[HSE12] InZn2 (No. 63): volume = 18.7 Å^3/atom
[HSE06] AgCuLa2 (No. 38): volume = 27.6 Å^3/atom
[r2SCAN+rVV10] AgPd (P4/nmm), 4 + 4 superlattice: volume = 15.8 Å^3/atom
[GAM] CaAuGe (P63/mmc) (remark: doubtful: it relaxed to a cell whose proportions differ from the given one's by over 8%): volume = 23.0 Å^3/atom; vs lab value: CaAuGe (Pnma): volume 20.76 Å³/atom (diffraction)
[optB88-vdW] RhPd2Sn (P4/mmm): volume = 16.1 Å^3/atom
[SevenNet-l3i5 (machine-learned potential)] BaNO2Ta (No. 99): volume = 14.5 Å^3/atom
[MS1] CdSeSnTe (No. 99): volume = 27.9 Å^3/atom
[r2SCAN] CoPSe (cobalt phosphoselenide) (No. 198): volume = 14.5 Å^3/atom
[PBEsol] AlGeMn2 (No. 107), uniaxially strained by -1% along [110]: volume = 13.1 Å^3/atom
[TM] CdBe3S3Se (Pmm2), -3% uniaxial strain along [100]: volume = 16.9 Å^3/atom
[MS1] ordered LiBa0.5Ca0.5Sb (No. 164): volume = 28.2 Å^3/atom
[WC] pyrite-type N2Si: volume = 7.4 Å^3/atom
[LDA] As4Hg2PbSn (No. 121): volume = 27.9 Å^3/atom
[r2SCAN] AlMg2Zn3 (No. 166), under biaxial strain of +0.8% in the (0001) plane: volume = 16.8 Å^3/atom
[rev-vdW-DF2] Hf3Te2 (No. 139), uniaxially strained by +4.5% along [100]: volume = 25.7 Å^3/atom
[PBEsol+D3] ordered Cs0.5K0.5InCl3 (No. 146): volume = 29.6 Å^3/atom
[HSE06+D3] ordered In0.5Ga0.5S0.5Se0.5 (No. 6): volume = 26.0 Å^3/atom
[PBEsol] LaPZn5 (No. 123): volume = 19.3 Å^3/atom
[PET-MAD-S 1.6 (machine-learned potential)] Mo3Nb (No. 131): volume = 16.3 Å^3/atom
[PET-OMAD-S (machine-learned potential)] AlB2-type niobium diboride (No. 191), under biaxial strain of +0.8% in the (10-10) plane: volume = 9.2 Å^3/atom
[HSE06] InO2Ta (No. 166): volume = 14.7 Å^3/atom
[r2SCAN] SnGeSTe (Cm): volume = 27.3 Å^3/atom
[LDA] ordered In0.75Ga0.25P0.5Sb0.5 (No. 8), under 3 GPa pressure: volume = 26.4 Å^3/atom
[HSE06] CdCo2P2 (No. 139), under biaxial strain of +1.5% in the (100) plane: volume = 13.1 Å^3/atom